At the DFT-r2SCAN level, monoclinic KNa₂Ag₃O₆ [C2/m] shows a hole conductivity effective mass (directional harmonic mean) of 1.777 m_0. According to LAK, hexagonal InTa₃Bi₅ [P6/mmm] (-3% equibiaxial strain in (101̄0)) has a density of states N(E) averaged over approximately E_F ± 0.2 eV of 0.479 states/eV per atom. According to DFT-PBEsol, double perovskite LiBa₂O₆I (remark: doubtful) has a calculated band gap of 2.27 eV. At the MACE-MPA-0 (machine-learned potential) level, tetragonal AgCu₃Al₃ [I4mm] shows a single-crystal elastic constant C11 of 85.74 GPa, a single-crystal elastic constant C12 of 104.5 GPa, a single-crystal elastic constant C13 of 98.45 GPa, a single-crystal elastic constant C33 of 155.5 GPa and a single-crystal elastic constant C44 of 67.94 GPa. At the DFT-HSE06 level, CaCrF6 [R-3] (remark: doubtful: it relaxed to a cell whose proportions differ from the given one's by over 8%) shows a largest local spin magnetic moment μ_spin of 1.730 Bohr magnetons. According to PET-MAD-S 1.6 (machine-learned potential), tetragonal Cs₂NbCl₄I₂ [I4/mmm] (remark: without LO-TO splitting) has an ω_max(Γ) of 307 cm⁻¹. When BaS (Fm-3m) is measured, the bulk modulus is 55.1 GPa (diamond-anvil powder XRD). At the DFT (LDA) level, hexagonal BaS (barium sulphide) [P6₃/mmc] shows a bulk modulus K of 49 GPa. According to DFT-PBEsol, tetragonal ordered Sn₀.₅Ge₀.₅S₂ [P4̄2c] (remark: without LO-TO splitting) has an ω_max(Γ) of 407 cm⁻¹. According to vdW-DF, Mg2CuAlTe4 [I-42m] has a lowest zone-centre optic mode frequency (negative when imaginary) of 52.57 cm⁻¹. As measured, BaCO3 (Pnma) has a volume of 15.23 Å³/atom (diffraction). At the DFT-PBEsol level, BaCO3 [R32] shows a mean atomic volume of 16.8 A^3/atom. When Cu2NiSn (Fm-3m) is measured, the volume is 13.26 Å³/atom (diffraction). According to DFT-r2SCAN, rhombohedral Cu₂NiSn [R3m] has a mean atomic volume of 13.5 A^3/atom. According to DFT-HSE06, monoclinic Pd₄Au₂Ag₃ [C2/m] has a calculated band gap of 0.00 eV.